Calculated properties

We ran PBE+D3(BJ) on TiMo2NbS8 (space group P3m1, #156) (-2% axial strain in the [1-100] direction) and found that its strain averaged over the two transverse directions is 0.432 %. When NbP (space group P-6m2, #187) (+1.5% (0001) biaxial strain, out-of-plane dimension fixed) is calculated with WC, the near-Fermi-level density of states (DOS, window half-width ≈ 0.2 eV) is 0.280 states/eV per atom and the mean carrier speed at the Fermi energy is 3.111 10⁵ m/s. When Nb3Mo3PtAl (space group Pmm2, #25) (-1% axial strain in the [100] direction) is calculated with rSCAN, the near-Fermi-level density of states (DOS, window half-width ≈ 0.2 eV) is 1.091 states/eV per atom. When Cs2AgBiBr6 (space group P4/mmm, #123) (+1.5% axial strain in the [100] direction) is calculated with PET-OMAD-S (machine-learned potential), the atomic volume is 36.6 A^3/atom. When ReMoO6 (space group P4/mmm, #123) (biaxially strained by +1.6% in the (001) plane) is calculated with PBEsol, the perpendicular strain ε⊥ along the (001) normal is -0.253 %. We ran r2SCAN on Ba3CaAs2O (space group P4/mmm, #123) (remark: doubtful: it includes the strain energy of another functional's geometry) and found that its ΔHf is -1.48 eV per atom. We ran PBE+U on a two-dimensional (2D) nanosheet of MnBi2S4 and found that its max. atomic spin moment ms is 4.623 μ_B. When In5Sb4Bi (space group R3m) (+2.25% uniaxial strain along [0001]) is calculated with PBEsol, the strain averaged over the two transverse directions is -0.514 %. When NiCl2 (space group P42nm, #102) is calculated with SevenNet-l3i5 (machine-learned potential), the atomic volume is 18.2 A^3/atom. In experiments on NiCl2 (R-3m), the volume is 20.31 Å³/atom (diffraction). We ran PET-OMat-S (machine-learned potential) on Mo2Ru3 (space group R-3m, #166) and found that its atomic volume is 14.6 A^3/atom. We ran LAK on HfGe5N8 (space group I-4, #82) and found that its electron effective mass m* is 0.25 m_0. We ran MACE-MPA-0 (machine-learned potential) on YIn2Ga9N12 (space group P1, #1) and found that its atomic volume is 12.8 A^3/atom. We ran PBEsol on HfMoB4 (space group Pmmm, #47) and found that its density is 9.574 g/cm3, its mean nearest-neighbor separation is 1.980 Å, its a is 3.076 Å, its lattice parameter b is 3.380 Å, its c is 5.299 Å and its avg. NN distance at the Hf site (12 neighbors) is 2.459 Å. When SnSi3Ge4 (space group Amm2) (-3% biaxial strain in the (010) plane) is calculated with LDA, the E_strained − E_unstrained is 20.38 meV atom⁻¹ and the mean biaxial stress (tension positive) is -4.081 GPa. We ran LDA on beta-AgI (initial structure: wurtzite) (remark: doubtful: it includes the strain energy of another functional's geometry) and found that its ΔE (vs. P63mc phase) is 15.71 meV atom⁻¹. When Li3N (space group P6/mmm) (+3% biaxial strain in the (10-10) plane) is calculated with PBE0, the theoretical bandgap is 2.49 eV. Measurements on unstrained Li3N (P6/mmm) find a band gap of 2.2 eV (300 K). We ran PBEsol on Ga7AlP3As5 (space group Pm) and found that its atomic volume is 21.7 A^3/atom. When LiAg (space group P3m1) (+3% uniaxial strain along [11-20], other dimensions held) is calculated with PBE, the mean nearest-neighbor separation is 2.775 Å, the minimum first-shell distance around Ag is 2.773 Å and the longest Ag bond length in the first coordination shell is 3.022 Å. When Sr3CoRhO6 (space group C2/c, #15) is calculated with PBE+U, the ΔHf is -2.36 eV per atom. When RbKRhF6 (space group F-43m, #216) is calculated with PBEsol, the a is 8.404 Å, the density is 3.822 g/cm3, the mean nearest-neighbor separation is 2.160 Å, the minimum first-shell distance around Rb is 2.976 Å and the longest Rb bond length in the first coordination shell is 2.976 Å. We ran PBE+U on Ba2IrMnO6 (space group I4/mmm, #139) and found that its ΔHf is -2.29 eV per atom. We ran HSE06 on normal spinel Mg2TiO4 (space group Fd-3m, #227) (at p = 10 GPa) and found that its theoretical bandgap is 6.48 eV. When SnZnS2 (space group R3m) is calculated with rev-vdW-DF2, the atomic volume is 24.7 A^3/atom. We ran PBE on ordered Sn0.75Ge0.25O2 (space group C2/m, #12) and found that its ΔHf is -1.61 eV per atom.